DFT results

r²SCAN predicts that MoPt (space group Pmma, #51) (uniaxially strained by -0.5% along [001]) (remark: without LO-TO splitting) has a top zone-centre optical mode of 225 cm⁻¹.
PBEsol gives MgZn₄Se₄Te (space group Imm2, #44) a hole eff. mass (directional harmonic avg.) of 0.278 m_0, a G_H of 23.88 GPa, a Hill-averaged Young's modulus of 62.95 GPa, a Poisson's ratio (Voigt–Reuss–Hill average) of 0.318 and a longitudinal acoustic velocity (polycrystalline average) of 4.228 km s⁻¹.
PBEsol predicts that half-Heusler TaIrGe (ε_biax = +2% in the (110) plane, all other strains zero) (remark: without LO-TO splitting) has a top zone-centre optical mode of 197 cm⁻¹.
PET-OMat-S (machine-learned potential) predicts that TaNiB₄ (space group Cmmm, #65) has a lowest Γ-point phonon frequency excluding acoustic modes (imaginary reported as negative) of -29.78 cm⁻¹.
DD-RSH-CAM predicts that Sr₂PdPtH₈ (space group C2/m, #12) has a calculated bandgap of 3.0 eV.
Experiment gives unstrained SiP (Cmc21) a band gap of 1.71 eV. LDA predicts that SiP (space group C2/m) (+1.5% uniaxial strain along [010]) has a calculated bandgap of 0.7 eV.
r²SCAN predicts that Na₃Ag₂AuF₆ (space group C2/m, #12) has a static dielectric constant κ of 5.
r²SCAN predicts that In₄NAs₃ (space group Amm2, #38) (biaxial ε_∥ = -2.25%, (001) plane) has a lowest Γ-point phonon frequency excluding acoustic modes (imaginary reported as negative) of 36.52 cm⁻¹.
DD-PBE0 predicts that BaSrCdMoO₆ (space group F-43m, #216) has a calculated direct band gap of 4.293 eV.
r²SCAN predicts that Nb₂W₃Mo₄ (space group P-3m1, #164) (biaxial ε_∥ = +0.5%, (0001) plane) has an ε_⊥ (normal to the (0001) plane) of -0.481 %.
SCAN+rVV10 gives ordered MgTe₀.₅S₀.₅ (space group Cm, #8) an atomic volume of 27 Å^3/atom.
LDA gives Heusler TaNi₂Ga (in the unit cell of HfNi₂Ga) (remark: without LO-TO splitting) a top zone-centre optical mode of 180 cm⁻¹.
PBEsol gives SnVAsO₆ (space group P312, #149) (remark: not the ground state) a formation energy of -1.7 eV per atom.
Experimentally, CdSe (P63mc) has a band gap of 1.7 eV (300 K). r²SCAN gives CdSe (space group R3m) a calculated direct band gap of 1.081 eV.
SevenNet-l3i5 (machine-learned potential) gives MnPtO₄ (space group I4₁md, #109) (remark: not the ground state) an atomic volume of 11 Å^3/atom.
Measurements on BeSe (F-43m) find a highest zone-centre phonon of 501 cm⁻¹ (film, Raman scattering). r2SCAN+D4 gives zinc-blende BeSe (space group F-43m) (at 20 GPa) (remark: without LO-TO splitting) a top zone-centre optical mode of 638 cm⁻¹.
r2SCAN+D3(BJ)+SOC gives Al₂B₂AsP₃ (space group Pm, #6) (remark: doubtful) an electron effective mass of 0.40 m_0.
PBEsol gives SrBaO4 (space group C2/m) a hole eff. mass (directional harmonic avg.) of 2.860 m_0, a G_H of 41.16 GPa, a Hill-averaged Young's modulus of 105.5 GPa, a Poisson's ratio (Voigt–Reuss–Hill average) of 0.281 and a longitudinal acoustic velocity (polycrystalline average) of 5.005 km s⁻¹.
TASK predicts that Mg2Cd3Se2Te3 (space group Imm2) (at 2 GPa) has a calculated direct band gap of 2.547 eV.
When AuO2F6 (P-1) at ambient pressure is measured, the volume is 13.06 Å³/atom (diffraction). r2SCAN+D3(BJ)-ATM gives AuO₂F₆ (space group P-1, #2) (under 3 GPa) an atomic volume of 12 Å^3/atom.
r²SCAN predicts that Mg₂Pd₃Sn₂ (space group R3m, #160) has an atomic volume of 18 Å^3/atom.
PET-OMat-S (machine-learned potential) gives Al₂B₃N₅ (space group I-4m2, #119) (under 2.5 GPa) an atomic volume of 8 Å^3/atom.
PBEsol predicts that K₃NaS₄O₁₀ (space group Pm, #6) (remark: doubtful) has a hole eff. mass (directional harmonic avg.) of 7.910 m_0.
r²SCAN predicts that Be₄SO₇ (space group F-43m, #216) has a density ρ of 3.175 g/cm^3, a mean distance to the closest neighbouring atom of 1.594 Å, a lattice parameter a of 7.222 Å and an average S-site bond length (6 nearest neighbors) of 1.699 Å.